Calculated properties

[PET-OMat-S (machine-learned potential)] Ni2In-type Mn2Sn (space group P6_3/mmc, hexagonal), +0.5% [1-100] uniaxial strain: average volume per atom = 16 Å^3/atom [expt.: unstrained Mn2Sn (P63/mmc): volume = 15.23 Å³/atom (diffraction)]
[r2SCAN] Tl2SnCl6 (space group Fm-3m, cubic), (001)-plane biaxial strain: -2.4%: average volume per atom = 27 Å^3/atom [expt.: unstrained Tl2SnCl6 (Fm-3m): volume = 27.53 Å³/atom (diffraction)]
[PET-OMat-S (machine-learned potential)] ordered In0.5Ga0.25Al0.25N (space group Cm, monoclinic): average volume per atom = 13 Å^3/atom
[Tersoff (force field)] wurtzite ZnO (space group P6_3mc, hexagonal), -2% [1-100] uniaxial strain: average volume per atom = 12 Å^3/atom [expt.: unstrained ZnO (P63mc): volume = 11.80 Å³/atom (diffraction)]
[PBEsol] HfZrC2 (space group P4/mmm): average volume per atom = 12 Å^3/atom
[PBEsol] Hf2TiN3 (space group Immm, orthorhombic), (010)-plane biaxial strain: +1.5%: average volume per atom = 11 Å^3/atom
[PBEsol] V3CrO8 (space group Cmmm), +1.5% biaxial strain in the (001) plane: average volume per atom = 10 Å^3/atom
[PET-MAD-S 1.6+D3(BJ) (machine-learned potential)] InSbSeTe2 (space group R3m, rhombohedral), (0001)-plane biaxial strain: -3%: average volume per atom = 29 Å^3/atom
[PBE] Zr3MoN4 (space group P-6m2, hexagonal): average volume per atom = 12 Å^3/atom
[PBE] Re6InGeC2 (space group P4/mmm, tetragonal): average volume per atom = 14 Å^3/atom
[optB88-vdW] zincblende Sn0.5Ge0.5, P = 4 GPa: average volume per atom = 28 Å^3/atom
[PBEsol] Pt3NiSi4 (space group Pm, monoclinic), (001)-plane biaxial strain: +1%: average volume per atom = 14 Å^3/atom
[PBE] W2TiVO8 (space group Immm), +2.4% biaxial strain in the (001) plane (remark: not the ground state): average volume per atom = 11 Å^3/atom
[SevenNet-0 (machine-learned potential)] ordered LiTa0.5Nb0.5O3 (space group R-3, rhombohedral), -2.4% [0001] uniaxial strain: average volume per atom = 11 Å^3/atom
[PBE] Ho3Co2Si7 (space group Amm2, orthorhombic): average volume per atom = 16 Å^3/atom
[PBEsol] Fe2PtNi (space group Pmmm, orthorhombic): average volume per atom = 12 Å^3/atom
[r2SCAN] AlBNSb (space group R3m, rhombohedral): average volume per atom = 15 Å^3/atom
[PBE+D3(BJ)] HfZrSnTe6 (space group P3m1): average volume per atom = 30 Å^3/atom
[PBE] Rh2O3 (space group R-3c, rhombohedral): average volume per atom = 11 Å^3/atom
[revPBE+D3(BJ)] InAl2As3 (space group P3m1), -1% biaxial strain in the (0001) plane: average volume per atom = 24 Å^3/atom
[PBE+D3(BJ)] Sn3S5Se (space group P3m1), -0.75% biaxial strain in the (0001) plane: average volume per atom = 23 Å^3/atom
[SevenNet-l3i5 (machine-learned potential)] ordered Ge0.75Sn0.25 (space group R3m, rhombohedral): average volume per atom = 26 Å^3/atom
[r2SCAN] cubic AlF3: average volume per atom = 12 Å^3/atom [expt.: AlF3 (R-3c): volume = 10.92 Å³/atom (diffraction)]
[MACE-MPA-0 (machine-learned potential)] TiPtZn2 (space group Fm-3m, cubic): average volume per atom = 15 Å^3/atom